First-principles data

| crystal | space group | system | method | remark | cell volume per atom [A^3/atom] | measured |
|---|---|---|---|---|---|---|
| CsBaSb4 | Pm | +1% biaxial strain in the (100) plane | PET-OMat-S (machine-learned potential) | - | 41.8 | - |
| zinc-blende GaSb | F-43m, No. 216 | at 2 GPa | PBEsol | - | 27.5 | - |
| Sc2PBr | P4/mmm | - | PBEsol | - | 18.0 | - |
| AgAu<sub>2</sub>N | P4/mmm, No. 123 | -0.5% (001) biaxial strain | PET-OMat-S (machine-learned potential) | - | 20.2 | - |
| WMn2Al | Fm-3m | - | r2SCAN | doubtful | 14.2 | - |
| ordered Al<sub>0.5</sub>Ga<sub>0.5</sub>As | Cm, No. 8 | - | PBEsol | - | 23.0 | - |
| Sn2CSi5 | Cmm2 | at 1 GPa | PBE+D3 | - | 20.5 | - |
| ordered W<sub>0.5</sub>Mo<sub>0.5</sub> | Imma, No. 74 | -1.2% uniaxial strain parallel to [010] | EAM (force field) | - | 15.8 | - |
| In2Ga2AlAs5 | R3m | - | PBEsol | - | 24.9 | - |
| Ge<sub>3</sub>O<sub>8</sub>Zr | P2/m, No. 10 | - | rigid-ion Morse (force field) | - | 10.2 | - |
| theta-Al<sub>2</sub>O<sub>3</sub> | - | +3% uniaxial strain parallel to [010] | PET-OMAD-S+D3(BJ) (machine-learned potential) | - | 9.4 | unstrained Al2O3 (C2/m): volume = 9.37 Å³/atom (diffraction) |
| AuSi<sub>3</sub>Sr | I4mm, No. 107 | +2.25% (001) biaxial strain | revPBE+D3(BJ) | - | 19.2 | - |